Simulation summary

Pt4B (0001) surface (R-3m), 10.5-Å-thick slab
functional: DFT-PBEsol
density of states within about 0.2 eV of the Fermi energy: 0.717 states/eV per atom

La4NiPt5Mn2Si8 (Fmm2)
functional: SevenNet-l3i5 (machine-learned potential)
isotropic aggregate VS: 2.159 km/s
Debye temperature derived from elastic moduli: 276.4 K

W2SSe3 (P3m1), neutral tungsten interstitial, 48 atoms per supercell
functional: DFT-HSE06
calculated energy gap between occupied and unoccupied states: 0.000 eV

Hf6Ir5Rh (P-1), neutral missing iridium atom (next to 8 Hf, 4 Ir and 2 Rh), 24-site supercell, all Δμ = 0 relative to the elemental phases
functional: DFT-r2SCAN
formation energy E_f: 2.51 eV

In2AlN3 (P-3m1), (10-10) surface, 8.2 Å film
functional: DFT-r2SCAN
work function φ: 5.11 eV

SnGe (Cm), bismuth dopant on a germanium site (next to 2 Ge and 2 Sn), 1/18 substitution
functional: DFT-PBEsol
energy of substitution: 0.48 eV

Ba4Zn (I4/m)
functional: DFT-HSE06
density of states within about 0.4 eV of the Fermi energy: 1.058 states/eV per atom

HfPd4Al3 (11-20) surface (R-3m), 11.0-Å-thick slab
functional: DFT-r2SCAN
density of states within about 0.2 eV of the Fermi energy: 0.445 states/eV per atom

NbFeB4 (P6/mmm), Ru substituting for Fe, 1 in 4
functional: DFT-r2SCAN
remark: doubtful: a missing or small moment may come from starting with too little spin, or none
energy of substitution: 0.16 eV

MgIr2In (Fm-3m)
functional: DFT-r2SCAN
density of states within about 0.2 eV of the Fermi energy: 0.268 states/eV per atom
average electron speed at the Fermi level: 9.691 10⁵ m/s

Ba3Ru4Ga4 (I-42m), neutral missing ruthenium atom, 33 atoms per supercell
functional: DFT-HSE06
calculated energy gap between occupied and unoccupied states: 0.000 eV

Mg2Zn3S2Te3 (11-20) surface (R3m), 6.3-Å-thick slab
functional: DFT-r2SCAN
specific surface energy: 0.36 J/m²

TiCr2, (10-10) film, about 8 Å thick
functional: DFT (LDA)
density of states within about 0.2 eV of the Fermi energy: 1.155 states/eV per atom

Y5RuIn4 (P4/mmm), neutral missing yttrium atom (site 2 of 3), 40-site supercell, all Δμ = 0 relative to the elemental phases
functional: MACE-MPA-0 (machine-learned potential)
formation energy E_f: 1.66 eV

ScZr4In (010) surface (Cmmm), 14.1-Å-thick slab
functional: HISS
density of states within about 0.2 eV of the Fermi energy: 1.282 states/eV per atom

orthorhombic La2CoO4 (Cmce)
functional: WC
net spin moment: 0.32 μB/atom

NiBi (Cmcm), (100) surface, 9.2 Å film
functional: HSE03+SOC
work function φ: 4.36 eV

Zr6N (P-31m)
functional: BEEF-vdW
formation enthalpy: -0.50 eV/atom

SnPtS3Te (P3m1), phosphorus dopant on a sulfur site (site 2 of 3), 1/12 substitution
functional: vdW-DF-C09
density of states within about 0.4 eV of the Fermi energy: 0.332 states/eV per atom

ZnO (I4cm), Ga substituting for Zn, 1 in 16
functional: r2SCAN+rVV10
calculated widest DOS gap near the Fermi level EF: 1.264 eV
calculated energy gap between occupied and unoccupied states: 0.000 eV
measured: undoped ZnO (phase not stated): band gap 3.2 eV (probably optical gap)

Mg3HfPd4 (P4/mmm), neutral magnesium on the palladium site (next to 8 Mg and 6 Pd), 32-site supercell, all Δμ = 0 relative to the elemental phases
functional: DFT-r2SCAN
formation energy E_f: 1.30 eV

Fr2SnI4 (I4/mmm)
functional: TASK
harmonic average of the effective mass of holes over crystal directions: 0.176 mₑ

In4NAs3 (Amm2), neutral missing indium atom (next to 2 N), 32 atoms per supercell
functional: DFT-r2SCAN
remark: doubtful: the result may have an error that comes from the set-up or the analysis
average outward movement of the atoms coordinating the defect site: 0.641 Å

Ca3Au4Zn7 (P-1), neutral zinc on the gold site (5-fold site), 28 atoms per supercell
functional: rev-vdW-DF2
density of states within about 0.4 eV of the Fermi energy: 0.412 states/eV per atom

Cs2TaOCl5 (I4mm), neutral cesium interstitial, 36-site supercell, all Δμ = 0 relative to the elemental phases
functional: DFT-r2SCAN
formation energy E_f: -0.98 eV

NbMoS2Se2 (Imm2), neutral Nb vacancy (next to 4 S and 2 Se), 24-atom cell, from the pure elements
functional: DFT (LDA)
remark: doubtful: it includes the strain energy of another functional's geometry
formation energy E_f: 5.34 eV

TaSi2C3 (100) surface (I-4m2), 6.3-Å-thick slab
functional: DFT-PBEsol
remark: doubtful: the gap is so narrow that the bands may be crossed or inverted
calculated minimum direct band gap: 0.116 eV

Y2S2Se (100) surface (Immm), 12.0-Å-thick slab
functional: rev-vdW-DF2
EA: 3.48 eV

BaSrCdPBi (Cmc21)
functional: rMS-RPBEl
calculated energy gap: 0.21 eV

KLi2F3 (100) surface (I4/mmm), 5.6-Å-thick slab
functional: DFT-HSE06
calculated energy gap: 7.66 eV

LaCoGe3 (I4mm), (100) surface, 4.3 Å film
functional: HSE03
calculated energy gap: 0.00 eV
measured: bulk LaCoGe3 (I4mm): band gap 0 eV (a metal, no gap)

Ba2CuZn (P63/mmc), cadmium dopant on a copper site, 1/8 substitution
functional: DFT-r2SCAN
unit-cell parameter a: 4.550 Å
c: 17.18 Å
avg. dopant–NN distance (3 neighbors): 2.749 Å
relative variation of the volume per atom: 2.020 %